Simulation summary

HSE06 gives CsLi2NbSe4 (P-42m, No. 111) a computed direct gap E_g^dir of 3.07 eV, a volumetric mass density of 2.93 g/cm^3 and an energy relative to competing phases of 42 meV/atom.
r2SCAN+rVV10 predicts that HgIn2SeS3 (Imm2, No. 44) has a ΔE_f of -0.62 eV/atom.
r2SCAN+U predicts that Li2Co2O5 (P-1, No. 2) has a computed direct gap E_g^dir of 1.22 eV.
r2SCAN predicts that CsLiWO4 (F-43m, No. 216) has a ΔE_f of -2.42 eV/atom.
HSEsol gives CsCu2ICl2 (P21/m) a ΔE_f of -1.08 eV/atom.
r2SCAN predicts that ScNi4B (P6/mmm, No. 191) has a rigidity modulus of 85.2 GPa and a Young modulus of 222 GPa.
DFT (r2SCAN) gives RbPdCrF6 (F-43m, No. 216) (start: r²SCAN) a r²SCAN bandgap before the G₀W₀ correction of 1.28 eV.
r2SCAN+U predicts that CrF2 (P2_1/c, No. 14) has a volume per atom of 13.1 Å3/atom. Measurements on it find a volume of 12.96 Å³/atom (diffraction).
r2SCAN+U predicts that Na2Mn3O7 (P-1, No. 2) has a volumetric mass density of 3.91 g/cm^3 and an energy relative to competing phases of -59 meV/atom.
r2SCAN+rVV10 gives Fe3S4 (C2/m, No. 12) a ΔE_f of -0.45 eV/atom.
PBE predicts that Gd5P3Se3 (Pmmm) has a maximum local magnetic moment of 6.93 Bohr magnetons, a μ_0M of 0.00 T and a min(E_non-FM) − E_FM of -3.1 meV per magnetic atom.
PBE gives CrSF (Imma) a volume per atom of 16.7 Å3/atom.
r2SCAN+rVV10 gives Pb2S3 (Pnma) a volumetric mass density of 6.96 g/cm^3, an energy relative to competing phases of 189 meV/atom and an atomization energy per atom of 3.44 eV/atom.
r2SCAN predicts that MgCoGe2 (Pnma, No. 62) has a volumetric mass density of 6.24 g/cm^3, an energy relative to competing phases of 146 meV/atom, an atomization energy per atom of 3.59 eV/atom and a D(E_F) of 0.43 per eV per atom.
rev-vdW-DF2 predicts that PbO (P4/nmm, No. 129) has a volume per atom of 20.7 Å3/atom. Experiment gives it a volume of 19.68 Å³/atom (77 K, diffraction).
RPBE against the same mixture gives MgTa3H5 (Cm, No. 8) (compare: mixture) a ΔE_RPBE vs. competing-phase mixture of 9 meV/atom.
r2SCAN gives CeFe2P2 (I4/mmm, No. 139) a ΔE_f of -0.87 eV/atom.
r2SCAN predicts that K2Ni(CO3)2 (C2/m, No. 12) has a volumetric mass density of 3.29 g/cm^3 and an atomization energy per atom of 5.17 eV/atom.
r2SCAN gives ordered CsBr0.5Cl0.5 (R-3m, No. 166) a net magnetization of 0.00 μB/atom.
r2SCAN+rVV10 gives CaSn2Cl6 (Amm2, No. 38) a volume per atom of 25.0 Å3/atom.
r2SCAN gives NbMn6Ir6 (Cmmm, No. 65) a volume per atom of 14.3 Å3/atom.
r2SCAN gives Sc2Rh5AuB2 (P4/mmm) a ΔE_f of -0.71 eV/atom.
r2SCAN predicts that NiCr2O4 (Imma) has a maximum local magnetic moment of 2.38 Bohr magnetons, a μ_0M of 0.16 T and a min(E_non-FM) − E_FM of -87.9 meV per magnetic atom. As measured, NiCr2O4 (Fddd) has an ordered moment of 1.83 μB (for Ni, 2 K, neutron powder diffraction). As measured, NiCr2O4 (spinel, Fd-3m) has a saturation moment per atom of 0.0471 μB.
r2SCAN+rVV10 gives Cs2O (Pnma) a volume per atom of 32.3 Å3/atom. In experiments on Cs2O (R-3m), the volume is 33.10 Å³/atom (diffraction).